Measurements on unstrained TaSe2 (P63/mmc) find a volume of 21.67 Å³/atom (diffraction).
Task: estimate the rVV10 result for TaSe2 (Fmm2, #42) (ε_biax = -1% in the (010) plane).
Answer: cell volume per atom 22.7 Å^3/atom

Q: What does PET-MAD-S 1.6 (machine-learned potential) give for BaNbP2 (R-3m)?
A: The bulk modulus is 87 GPa.

Task: estimate the r²SCAN result for LaIrPdSb2 (P4/nmm, #129) (-4.5% [001] uniaxial strain, lateral dimensions fixed).
Answer: density of states N(E) averaged over approximately E_F ± 0.2 eV 0.390 states/eV per atom, strain energy E_s 26.94 meV/atom and uniaxial tensile stress (negative in compression) -8.603 GPa

Task: estimate the r2SCAN-L result for Ru2Al3 (I4/mmm, #139) (under uniaxial strain of -1.5% in the [100] direction).
Answer: strain energy E_s 2.825 meV/atom and uniaxial tensile stress (negative in compression) -4.207 GPa

Q: What does optB88-vdW give for ZnI2 (R-3m)?
A: The cell volume per atom is 33.5 Å^3/atom.

Q: What does r²SCAN give for In3Ga3AsSb5 (Pmm2, #25)?
A: The cell length a is 5.630 Å, the unit-cell parameter b is 5.685 Å, the cell length c is 9.390 Å, the calculated density is 6.837 g/cm3 and the mean nearest-neighbour distance is 2.896 Å.

Q: What does PBEsol give for Fe2Co9Pd (P3m1, #156) (under uniaxial strain of -1% in the [0001] direction)?
A: The cell length a is 2.504 Å, the cell length c is 24.01 Å, the calculated density is 9.530 g/cm3, the mean nearest-neighbour distance is 2.431 Å, the smallest first-neighbour distance of palladium is 2.504 Å and the longest Pd–neighbour distance in the first coordination sphere is 2.639 Å.

Q: What does PET-OMAD-S (machine-learned potential) give for NbMo (Pm-3m, #221)?
A: The G_Hill is 56.79 GPa, the Young's modulus (Voigt–Reuss–Hill average) is 155.7 GPa, the energy per atom referenced to the Imm2 structure is -26.36 meV/atom, the Poisson's ratio (Hill) is 0.371, the longitudinal acoustic velocity (polycrystalline average) is 5.365 km s⁻¹ and the shear sound speed (polycrystalline) is 2.429 km s⁻¹.

Q: What does PBEsol give for YRu3AlBi (P-6m2, #187)?
A: The cell length a is 5.623 Å, the cell length c is 4.053 Å, the calculated density is 9.396 g/cm3 and the mean nearest-neighbour distance is 2.675 Å.

Task: estimate the MS2 result for SrCaFeN2 (C2/m) (-2.25% uniaxial strain along [100], other dimensions held).
Answer: magnetic moment per atom 0.00 μ_B/atom

Task: estimate the PBEsol+DMFT result for Co2NiCu3Sn2 (Pm) (+1% uniaxial strain along [001]).
Answer: computed band-gap energy 0.00 eV

Task: estimate the PBEsol result for Ti3Cu2Ga3 (P-62m, #189).
Answer: computed band-gap energy 0.00 eV

Task: estimate the HSE06 result for PdCu (R-3m, #166).
Answer: density of states N(E) averaged over approximately E_F ± 0.2 eV 0.294 states/eV per atom and average Fermi velocity 10.19 10⁵ m/s

Q: What does r²SCAN give for PbZn2SnS4 (Pmmm, #47) (lattice parameters set to PbCd2SnS4 values)?
A: The density of states N(E) averaged over approximately E_F ± 0.2 eV is 0.194 states/eV per atom.

Q: What does PBEsol give for Fe2Pd7 (Fmmm, #69) (opposite spins on successive (010) layers)?
A: The density of states N(E) averaged over approximately E_F ± 0.4 eV is 0.958 states/eV per atom, the max. atomic spin moment m_s is 3.151 Bohr magnetons and the total energy with respect to the ferromagnetically initialised solution is 46.86 meV per Fe atom.

Q: What does PET-OMat-S (machine-learned potential) give for Hf3VN (Pm-3m, #221)?
A: The formation energy is -0.64 eV/atom.